Simulation summary

Within mTASK, monoclinic C₈H₂₀AsLiO₄ [C2/c] (at 3 GPa) is found to have a largest spin moment on one atom of 0.833 μB. Within PBEsol, orthorhombic MnSc₂TeO₈ [Cmmm] (magnetic moments reversed on every other (110) plane) is found to have a largest spin moment on one atom of 2.721 μB, a median energy of the optical transitions of 5.495 eV and an energy relative to the ferromagnetic start of -6.87 meV per Mn atom. monoclinic VTa₂HfS₈ [P2/m] was studied in HSE03, where its largest spin moment on one atom equals 1.772 μB. trigonal VZr₂S₂Se₄ [P3m1] was studied in HSE03, where its largest spin moment on one atom equals 1.831 μB. Within mTASK, orthorhombic Pt₂CuPbO₆ [Cmmm] (at the lattice parameters of PbPdPt₂O₆) is found to have a largest spin moment on one atom of 0.015 μB. Within vdW-DF2, UNI [P4/nmm] is found to have a largest spin moment on one atom of 1.988 μB. Within LDA, tetragonal Pd₇CoSi₂ [I4/mmm] is found to have a largest spin moment on one atom of 2.054 μB. Within vdW-DF2, monoclinic SnFeLaBaO₆ [Pc] (magnetic moments reversed on every other (001) plane) is found to have a largest spin moment on one atom of 3.958 μB. Within PBEsol, cubic FeLuSr₂O₆ [Fm3̄m] (biaxial ε∥ = -2%, (001) plane) (remark: not the ground state) is found to have a largest spin moment on one atom of 2.308 μB, an energy relative to the unstrained cell of 12.08 meV/atom and a mean in-plane stress, positive in tension of -7.793 GPa. Within HSE06, BaMn2F6 [P-31m] (spins up-up-down) is found to have a largest spin moment on one atom of 4.641 μB and an energy relative to the parallel start of -0.070 meV per Mn atom. Within SCAN+rVV10, trigonal Mn₄BeMgSe₆ [P3m1] is found to have a largest spin moment on one atom of 4.483 μB. Within HSE06, orthorhombic TiCuO₃ [Pnma] is found to have a largest spin moment on one atom of 0.753 μB. rhombohedral FeIn₂BiO₆ [R3] was studied in PBEsol+SOC (remark: not the ground state), where its largest spin moment on one atom equals 3.933 μB and its largest orbital moment on one atom, in size equals 0.025 μB. Within r2SCAN, tetragonal MnCaBaO₄ [I4mm] is found to have a largest spin moment on one atom of 2.559 μB. Within AM05, rhombohedral MnLa₂CdO₆ [R3] (R3-type order, 57% pairs of dissimilar atoms) is found to have a largest spin moment on one atom of 2.699 μB. trigonal CrTa₂Hf₃N₆ [P3m1] was studied in sX-LDA, where its largest spin moment on one atom equals 3.423 μB. tetragonal MoLi₂NaO₄ [I4̄] was studied in PBEsol, where its largest spin moment on one atom equals 0.651 μB, its median energy of the optical transitions equals 6.245 eV and its energy relative to the I-42m order equals 18.89 meV/atom. In the lab, Ga2MnSe4 (I-4) shows an ordered moment of 4.8 μB (for Mn, neutron powder diffraction at 4.2 and 3 K). defect chalcopyrite Ga₂MnSe₄ (spiral magnetic structure, 90° turn angle) was studied in PBEsol+U, where its largest spin moment on one atom equals 4.346 μB and its energy relative to the parallel start equals -1.636 meV per Mn atom. trigonal MnN₂Se₂ [P3̄m1] (biaxial ε∥ = +1.5%, (0001) plane) was studied in PBEsol, where its largest spin moment on one atom equals 3.046 μB. Within PBEsol, orthorhombic MnMg₂Se₃ [Imm2] (at 2 GPa) is found to have a largest spin moment on one atom of 4.217 μB, a magnetocrystalline anisotropy (positive for an easy axis) of -0.014 meV/atom, a magnetocrystalline anisotropy per volume (positive for an easy axis) of -0.088 MJ/m³ and an orbital moment of the most magnetic element of 0.011 μB. triclinic C₁₀H₁₄FeN₄O₁₂ [P1̄] (at 2 GPa) was studied in B1WC, where its largest spin moment on one atom equals 3.701 μB. Within PBE0, tetragonal CrLaCl₂F₄ [I4/mmm] (FM) is found to have a largest spin moment on one atom of 2.578 μB. As measured, CuV2O6 (P-1) has an ordered moment of 0.72 μB (for Cu, assuming one of two possible magnetic structures, extrapolated to 0 K, by neutron diffraction, on a powder). CuV2O6 [P-1] (-1.6% biaxial strain in the (001) plane) was studied in rMS-RPBEl, where its largest spin moment on one atom equals 0.646 μB. trigonal Ga₂Cr₂Se₅ [P3̄m1] was studied in HSEsol, where its largest spin moment on one atom equals 3.788 μB. triclinic C₁₂H₁₁Cl₃CoN₆ [P1̄] (at 3 GPa) was studied in rVV10, where its largest spin moment on one atom equals 2.319 μB. tetragonal SmSb₂O₄Cl [P4/mmm] was studied in r2SCAN, where its largest spin moment on one atom equals 4.953 μB. Within HSE06, triclinic CoSc₂Lu₄O₁₂ [P1] is found to have a largest spin moment on one atom of 2.030 μB. Within PBEsol, cubic UCs₂Br₆ [Fm3̄m] is found to have a largest spin moment on one atom of 1.928 μB. Within r2SCAN+rVV10, CdCr2VO6 [R3] is found to have a largest spin moment on one atom of 2.602 μB. RuAuF6 [R-3m] was studied in r2SCAN, where its largest spin moment on one atom equals 1.799 μB. Within r2SCAN, VNbO4 [C2/c] is found to have a largest spin moment on one atom of 1.766 μB and an energy relative to the P-421m structure of 83.75 meV/atom. tetragonal AmOCl [P4/nmm] ([110] axis strained uniaxially by +2.25%) was studied in PBEsol, where its largest spin moment on one atom equals 5.345 μB, its energy relative to the unstrained cell equals 2.181 meV/atom and its uniaxial stress, positive in tension equals 2.169 GPa.